{"compound": "RbAg2NbS4", "space_group": "No. 40", "method": "HSE06", "calculated E_gap [eV]": 2.7}
{"compound": "Hf6Al2O", "space_group": "No. 139", "method": "HSE06", "calculated E_gap [eV]": 0.0}
{"compound": "Th2RuSi3", "space_group": "Fmmm", "method": "r2SCAN", "calculated E_gap [eV]": 0.0}
{"compound": "CuFe4S4", "space_group": "Pmm2", "method": "r²SCAN+rVV10", "calculated E_gap [eV]": 0.1}
{"compound": "RbBiHgF6", "space_group": "No. 174", "method": "HSE06", "calculated E_gap [eV]": 4.5}
{"compound": "VW8P", "space_group": "No. 44", "system": "spin-restricted", "method": "r2SCAN", "calculated E_gap [eV]": 0.0}
{"compound": "lithium iodate", "space_group": "No. 173", "method": "HSE06", "calculated E_gap [eV]": 5.1, "measured": "band gap = 4.37 eV (room-temperature experimental gap)"}
{"compound": "Pb2Sn3Te5", "space_group": "No. 166", "method": "HSE06", "calculated E_gap [eV]": 0.6}
{"compound": "K3P7", "space_group": "No. 160", "method": "HSE06", "calculated E_gap [eV]": 2.9}
{"compound": "FeNi4P", "space_group": "No. 63", "method": "r2SCAN", "calculated E_gap [eV]": 0.0}
{"compound": "TiPdGe", "space_group": "F-43m", "method": "HSE06", "calculated E_gap [eV]": 1.0}
{"compound": "Au3Mo3Se7I7", "space_group": "No. 146", "method": "HSE06", "calculated E_gap [eV]": 2.6}
{"compound": "Ba2LuAuO4", "space_group": "No. 123", "method": "r²SCANh", "calculated E_gap [eV]": 2.5}
{"compound": "I6BrCl", "space_group": "No. 1", "method": "r²SCAN+D4", "calculated E_gap [eV]": 1.1}
{"compound": "Y4As2Te3", "space_group": "No. 164", "method": "HSE06", "calculated E_gap [eV]": 0.5}
{"compound": "mercury(II) iodide", "space_group": "No. 36", "method": "HSE06", "calculated E_gap [eV]": 2.5, "measured": "band gap = 2.39 eV (β)"}